First-principles data

compound	space group	case	experiment	functional	mean atomic volume [Å3/atom]
tetragonal BaAgGa3	I4mm	+2.4% isotropic strain within the (001) plane	-	MACE-MPA-0 (machine-learned potential)	24.2
Sr2RuRhSi2	P-4m2	-	-	GGA-PBEsol	22.5
rhombohedral Pd5In	R32	-	-	GGA-PBEsol	15.3
monoclinic Rb2HfBr4I2	C2/m	+2.4% [010] uniaxial strain	-	GGA-PBEsol	36.8
orthorhombic TaSi	Pnma	-	-	LDA	14.8
hexagonal AlScGa	P63/mmc	-	-	PET-OMat-S (machine-learned potential)	18.3
Ga2BAs3	I-4m2	-	-	PBEsol+D3(BJ)	19.1
TlInSeCl6	I-4	-	-	GGA-PBEsol	25.7
orthorhombic TiNiGe	Pnma	-1% [010] uniaxial strain	-	GGA-PBEsol	13.4
rhombohedral Mg4RhPd2Au	R-3m	+1% [0001] uniaxial strain	-	PET-MAD-S 1.6 (machine-learned potential)	15.9
orthorhombic HfVGa	Imma	-	-	r²SCAN	16.4
tetragonal HfW3	P4/mmm	-	-	GGA-PBEsol	16.5
rhombohedral ordered Cd0.5Zn0.5Se	R3m	-1% isotropic strain within the (0001) plane	-	r²SCAN	25.4
rhombohedral ScCdInO4	R3m	-	-	rev-vdW-DF2	14.0
tetragonal Au4Sc	I4/m	-	-	optPBE-vdW	18.4
monoclinic V3IrPt2	C2/m	-	-	r²SCAN	13.9
paraguanajuatite (dibismuth triselenide)	-	+2.4% [11-20] uniaxial strain	unstrained Bi2Se3 (R-3m): volume = 28.38 Å³/atom (diffraction)	LDA	27.5
monoclinic ZrTiV4Mo6	C2/m	-	-	optPBE-vdW	15.5
hexagonal ZrAuGe	P-6m2	-	-	PET-OMAD-S (machine-learned potential)	18.0
tetragonal TiRu2P2	I4/mmm	-	-	PET-MAD-S 1.6 (machine-learned potential)	14.1
hexagonal MoGaB4	P6/mmm	-	-	MACE-MPA-0 (machine-learned potential)	10.0
tetragonal BeOsSn	I4mm	-	-	r²SCAN	14.4
trigonal SnGeSi4	P3m1	-	-	GFN1-xTB (tight binding)	23.9
tetragonal CsKNa2Te2	P4mm	-	-	GGA-PBEsol	36.9
tetragonal yttrium vanadate	I41/amd	-	volume = 13.28 Å³/atom (diffraction)	GGA-PBEsol	13.1
hexagonal titanium monoarsenide	P63/mmc	at 5 GPa	-	HSE03	16.4
Cu4Si	I4/m	+1.5% uniaxial strain along [001]	-	PET-MAD-S 1.6 (machine-learned potential)	11.6
trigonal VSi5C6	P3m1	-	-	PET-OMat-S (machine-learned potential)	10.7
cubic rhenium(VI) oxide	-	-	volume = 13.02 Å³/atom (diffraction)	GGA-PBEsol	13.1
rhombohedral Zr2AgAl3	R-3m	-	-	r²SCAN	17.8
orthorhombic AgLaY	Cmcm	-	-	r²SCAN	28.4
ScZrRhCu	F-43m	-	-	r²SCAN	17.2